Computed values

HSE06+BSE gives hydrogen chloride phase III (at 1 GPa) a binding energy of the lowest zero-momentum exciton of 1.978 eV, an E_opt (first bright exciton) of 6.282 eV and a BSE refractive index at 589 nm of 1.736.

r²SCAN predicts that Bi2LuO4F (space group C2/m, No. 12) has a softest optical mode frequency at q = 0 (negative if unstable) of 59.62 1/cm, a mean electronic dielectric constant ε∞ of 5.205 and a n_avg (long-wavelength limit, mean over directions) of 2.281.

BLYP predicts that MnGaSi (space group I4/mmm, No. 139) has a mean atomic volume of 14.4 Å³/atom.

PBEsol+SOC predicts that monoclinic lithium manganese dioxide (space group C2/m, No. 12) (remark: not the ground state) has a largest local magnetic moment (spin contribution) of 3.561 μB and a highest atom-resolved orbital moment mL in absolute value of 0.003 μB. Experiment gives LiMnO2 (Pmmn) an ordered moment of 3.69 μB (for Mn, at 11 K, by neutron diffraction, on a powder).

SCAN gives LaSnP2 (space group P4/mmm) a mean atomic volume of 25.5 Å³/atom.

GGA-PBEsol gives Pb3SiO8 (space group Immm) a computed energy band gap of 0.00 eV.

GGA-PBEsol predicts that RbLaIn2Cl6 (space group R3, No. 146) (+0.8% biaxial strain in the (10-10) plane) has an E(ε) − E(0) of 0.112 meV per atom and an average in-plane stress (tensile positive) of 0.065 GPa.

HSE gives SrAg3AlGa (space group P6_3/mmc, No. 194) a frequency of the highest optical mode at Γ in the computed cell of 260.4 1/cm and an alloy formation enthalpy from the P6/mmm parent compounds SrAg3Ga2 and SrAg3Al2 of 4.127 meV per atom.

HSE gives Mn3Co4Ge (space group I4/mmm, No. 139) (+0.8% biaxial strain in the (100) plane) (remark: doubtful) a mean atomic volume of 13.2 Å³/atom.

r²SCAN predicts that Ta2W5 (space group R-3m) has a computed energy band gap of 0.00 eV.

rVV10 gives AsP (space group P-3m1, No. 164) (at 4 GPa) a computed energy band gap of 0.00 eV. Experimentally, P0.5As0.5 (alloy, Cmce) at ambient pressure has a band gap of 0.26 eV (absorption edge from polarised infrared reflection).

GGA-PBEsol predicts that PdSiGe (space group Pmn2_1, No. 31) has a θD from the mean sound velocity of 353.5 K.